We ran r2SCAN+rVV10 on Zn9Ni4La11 (space group Cmmm) (remark: the magnetic order is undecided) and found that its magnetic moment per atom is 0.02 μB/atom.

When La3BaTe4 (space group R-3m) is calculated with r2SCAN+rVV10, the bandwidth of hyperbolic dispersion is 0.00 eV, the C* (CIE L*C*h) is 16, the CIE 1976 lightness (L*) is 42, the a* (+ red, − green) is 15, the CIELAB yellow-blue coordinate b* is -6 and the lowest principal plasma energy is 2.59 eV.

When AuSmAs2 (space group Pnma) is calculated with r2SCAN, the density is 9.66 g cm⁻³, the energy above the lowest-energy combination of other phases is 56 meV per atom and the density of states at the Fermi level is 0.11 per eV per atom.

We ran full matrix elements in PBEsol, on HSE06's bands on Zn4O3S (space group I-42m) and found that its electron mobility calculated with full electron–phonon matrix elements is 450 cm2/V·s.

When wurtzite zinc oxide (space group P63mc) is calculated with HSE06, the lattice contribution to the a-axis thermal conductivity at room temperature (HSE06 + BTE) is 55.77 W m⁻¹ K⁻¹, the BTE-calculated LTC along the b axis at room temperature using HSE06 is 55.77 W m⁻¹ K⁻¹, the HSE06 lattice thermal conductivity κ_lat in the c direction at room temperature from the phonon Boltzmann equation is 58.56 W m⁻¹ K⁻¹, the mean free path above which phonons carry half of the heat at room temperature (Boltzmann transport, HSE06) is 191.1 nm, the isotopically pure mean κL at room temperature (HSE06, BTE) is 62.88 W m⁻¹ K⁻¹ and the four-phonon scattering rate normalized to the total rate for heat-carrying phonons at room temperature (BTE at the HSE06 level) is 12.0 %. When it is measured, the thermal conductivity is 60 W/(m K) (wurtzite, in the basal plane) and the thermal conductivity is 54 W/(m K) (single crystal, along c, 300 K).

We ran AMSET without the carriers' screening of phonons (r2SCAN's bands fitted to HSE06's, with spin-orbit coupling) on BeGeAsP (space group Cc) and found that its AMSET-calculated hole mobility μh at 900 K is 113 cm2/V·s, its S (AMSET, p = 10¹⁹ cm⁻³, T = 900 K) is 437 uV/K, its μh (AMSET, 900 K, second-best axis) is 103 cm2/V·s, its polar optical phonon scattering rate of holes in the pure crystal at 900 K is 30.9 per ps, its polar optical phonon (POP) fraction of intrinsic hole scattering at 900 K is 84 % and its σ (p = 10¹⁹ cm⁻³, 900 K, AMSET) is 114 S/cm.

We ran r2SCAN on a (100)-oriented HfZn2O4 surface (space group P4122) and found that its valence band maximum below the vacuum level is 6.18 eV.

When LaMn6Ge6 (space group Cmmm) is calculated with r2SCAN+DMFT at 600 K with a fixed double counting, paramagnetic, with an assumed rate for phonons, the electrical resistivity at 600 K from dynamical mean-field theory is 231 μΩ-cm and the thermopower at 600 K from DMFT is -8.4 uV/K.

When AlInCd3O6 (space group R3m) is calculated with r2SCAN, the modulus of elasticity in shear is 26 GPa and the modulus of elasticity is 74 GPa.

We ran r2SCAN0 on Al6Sr2O11 (space group Pnnm) and found that its calculated min. direct gap is 7.18 eV, its density is 3.85 g cm⁻³ and its energy above the lowest-energy combination of other phases is -4 meV per atom.

When Al3CuLa (space group I4mm) is calculated with r2SCAN, the volume is 19.6 Å³ per atom.

When MnZn3S4 (space group P3m1) is calculated with r2SCAN+rVV10, the bulk modulus B0 is 76 GPa.

When ordered Cd0.75Zn0.25S (space group P-43m) is calculated with HSEsol, the calculated band-gap energy is 2.26 eV.

When DyZr3Ir2 (space group Fd-3m) (double counting: fixed, bands: r2scan, kelvin: 600) is calculated with r2SCAN+DMFT at 600 K with a fixed double counting, paramagnetic, with an assumed rate for phonons (remark: with mostly assumed scattering), the electrical resistivity at 600 K from dynamical mean-field theory is 101 μΩ-cm and the thermopower at 600 K from DMFT is 21.4 uV/K.

When antipovite (Cu5O10P2) is calculated with r2SCAN+U, the bulk modulus B0 is 77 GPa.

We ran r2SCAN+U on Ni-diopside (NiCaSi2O6) and found that its bulk modulus B0 is 125 GPa. When it is measured, the bulk modulus is 124 GPa (single crystal, single-crystal X-ray P-V data to 7.76 GPa).

When LiMnVO4 (space group P4122) (temperature: 300, grain: 50) is calculated with Boltzmann equation in the hybrid HSE06 (remark: without scattering by spins), the average lattice thermal conductivity at room temperature from the Boltzmann transport equation (HSE06) is 1.96 W m⁻¹ K⁻¹, the LTC in the most thermally resistive direction at room temperature from the phonon Boltzmann equation at the HSE06 level is 1.92 W m⁻¹ K⁻¹, the ratio of κL along the most conductive direction to that along the least conductive at room temperature (Boltzmann transport, HSE06) is 1.07 and the isotropically averaged κph for 50 nm grains at room temperature at the HSE06 level is 1.7 W m⁻¹ K⁻¹.

We ran r2SCAN on SnRh6W (space group P4/mmm) and found that its modulus of elasticity in shear is 132 GPa and its modulus of elasticity is 337 GPa.

When Bi2Pb2Te4S (space group P-3m1) is calculated with HSE06+D3, the calculated min. direct gap is 0.72 eV, the density is 8.24 g cm⁻³ and the energy above the lowest-energy combination of other phases is 9 meV per atom.

We ran r2SCAN+rVV10 on Ca3Te2S (space group C2/c) and found that its lattice contribution to the thermal conductivity along a at room temperature (Boltzmann transport, r2SCAN functional) is 2.26 W m⁻¹ K⁻¹, its b-axis lattice thermal conductivity at room temperature from the Boltzmann transport equation with r2SCAN is 2.02 W m⁻¹ K⁻¹, its lattice thermal conductivity along the c axis at room temperature (BTE, r2SCAN) is 2.41 W m⁻¹ K⁻¹, its mean free path above which phonons carry half of the heat at room temperature (Boltzmann transport, r²SCAN) is 52.0 nm, its mean κ_lat at room temperature with no phonon–isotope scattering (r2SCAN phonon BTE) is 2.20 W m⁻¹ K⁻¹ and its four-phonon contribution to the total scattering rate of heat-carrying phonons at room temperature (BTE, r2SCAN) is 18.7 %.

We ran HSEsol on InTeS (space group P21/c) and found that its calculated min. direct gap is 0.99 eV, its calculated energy gap including spin-orbit interaction is 0.53 eV, its density is 5.63 g cm⁻³ and its energy above the lowest-energy combination of other phases is 57 meV per atom.

We ran Boltzmann equation in r2SCAN+rVV10 on Cu2CdGeTe2S2 (space group C2) and found that its off-diagonal fraction κOD/κL at room temperature (BTE, r2SCAN) is 1.94 %, its ratio of maximum to minimum directional lattice thermal conductivity at room temperature from the Boltzmann transport equation with the r2SCAN functional is 1.18, its lattice thermal conductivity along the least conductive direction at room temperature (BTE, r2SCAN) is 3.60 W m⁻¹ K⁻¹, its average frequency-normalised phonon linewidth at room temperature (Boltzmann transport, r2SCAN) is 2.14 % and its direction-averaged lattice thermal conductivity κL at room temperature from dispersion-corrected r2SCAN is 3.99 W m⁻¹ K⁻¹.

When CdCu2GeTeSe3 (space group Cm) is calculated with r2SCAN, harmonic, the maximum phonon frequency (r2SCAN) is 263 cm-1, the softest cell-doubling zone-boundary phonon in r2SCAN (imaginary frequencies given as negative) is 40 cm-1, the ratio of the frequencies just above and just below the lowest phonon gap in r2SCAN (1 for a gapless spectrum) is 1.2, the one-dimensional root-mean-square displacement of copper at 0 K from r2SCAN is 0.0544 angstrom, the average vibrational frequency of Cu (r2SCAN) is 117 cm-1 and the mean force constant of Cu (r2SCAN) is 61 N/m.

We ran r2SCAN on the (10-1) surface of Ca2InTaO6 (space group P21/c) and found that its valence band maximum below the vacuum level is 6.00 eV.